compound & space group & system & theory & remark & result & experiment \\
\hline
YbLu3Co8 & P-4m2 & - & DFT-PBEsol & doubtful & DOS within ~0.4 eV of E$_F$ 1.622 states/eV per atom; excess enthalpy over a mechanical mixture of Fd-3m YbCo$_2$ and Fd-3m LuCo$_2$ 1.425 meV atom⁻¹ & - \\
TiPtGe & P-6m2 & - & DFT-HSE06 & doubtful & Fermi velocity averaged over the Fermi surface 2.716 10⁵ m/s & - \\
NiPt & Pm-3m & on the lattice of NiAl & DFT-r2SCAN & - & DOS within ~0.2 eV of E$_F$ 1.008 states/eV per atom; Fermi velocity averaged over the Fermi surface 3.455 10⁵ m/s; spin polarisation in the vicinity of the Fermi level -46.94 %; highest spin moment of any atom 0.791 μ_B & unstrained Ni0.5Pt0.5 (alloy, Fm-3m): ordered moment 0.28 μB (for Ni, magnetic diffuse neutron scattering) \\
Ag$_2$ZnPbS$_4$ & I-4 & - & DFT-HSE06 & - & calculated smallest valence-to-conduction band gap at the same k-point 0.842 eV; direction-averaged hole mass m$_h$ (harmonic mean) 0.322 m_e & - \\